Computed values

AM05 predicts that trigonal Na2LiRhH6 (P-3m1) (+1.6% biaxial strain in the (0001) plane) has a calculated smallest direct gap of 3.124 eV.

r2SCAN meta-GGA gives tetragonal SnPtO4 (I4_1md) a calculated smallest direct gap of 1.294 eV.

HSE06 hybrid DFT gives orthorhombic BaPb3Se4 (Cmmm) a calculated smallest direct gap of 1.309 eV.

When Pb2ScNbO6 (alloy, Pm-3m) is measured, the band gap is 3.2 eV (optical absorption edge). HSE06 hybrid DFT predicts that tetragonal PSN (P4/mmm) has a calculated smallest direct gap of 2.457 eV.

HSE06 hybrid DFT gives half-Heusler ZrPtSn (-3% uniaxial strain along [001]) a calculated smallest direct gap of 2.042 eV, a strain energy Es of 11.04 meV atom⁻¹ and a tension-positive uniaxial stress of -5.523 GPa.

HSE06 hybrid DFT predicts that tetragonal Rb2NaTeH (P4/mmm) has a calculated smallest direct gap of 2.485 eV.

HSEsol gives tetragonal Pb4SnS5 (I4/mmm) a calculated smallest direct gap of 0.220 eV.

HSE06 hybrid DFT gives monoclinic MgZn5CdO7 (Cm) a calculated smallest direct gap of 2.333 eV.

TM gives monoclinic Al2SSe2 (Cm) (on the lattice of Ga2SSe2) a calculated smallest direct gap of 1.391 eV.

mBJ gives tetragonal GaAl2BN4 (I-42m) (-2% biaxial strain in the (001) plane) a calculated smallest direct gap of 4.662 eV.

In experiments on Cu2ZnI4 (I-42m), the band gap is 3.1 eV (film, optical absorption). r2SCAN meta-GGA gives tetragonal Cu2ZnI4 (I-42m) (+1% uniaxial strain along [100]) a calculated smallest direct gap of 2.128 eV.

As measured, In3Al2P5 (alloy, P63mc) has a band gap of 2.23 eV (nanostructure, 300 K, photoluminescence). rVV10 predicts that In3Al2P5 (I-4m2) (+2% biaxial strain in the (001) plane, other dimensions held) has a calculated smallest direct gap of 0.800 eV.